Simulation summary

PET-MAD-S 1.6 (machine-learned potential) predicts that intermetallic Cu3AuZn4 (P4/mmm) has a C44 of 77.85 GPa and a Poisson's ratio ν_H in the Hill approximation of 0.379.

r²SCAN predicts that CsRbH2Cl4 (I422) has a frequency of the lowest Γ-point optical mode (negative values denote imaginary frequencies) of 36.14 1/cm, a ⟨ε_∞⟩ of 2.398, a directionally averaged long-wavelength refractive index of 1.548 and an extraordinary minus ordinary refractive index of -0.097.

optB88-vdW gives intermetallic InSn (P4/mmm) ([100] axis strained uniaxially by +2%) (remark: doubtful: the k-mesh, or the interpolation on it, may be too coarse) an E_strain of 2.177 meV atom⁻¹ and a uniaxial normal stress (compression negative) of 1.046 GPa.

PET-MAD-S 1.6 (machine-learned potential) gives the potassium cadmium arsenide K4CdAs2 (R-3m) (at 2 gigapascals) a V/N of 35 Å³/atom. Experimentally, K4CdAs2 (R-3m) at ambient pressure has a volume of 38.42 Å³/atom (diffraction).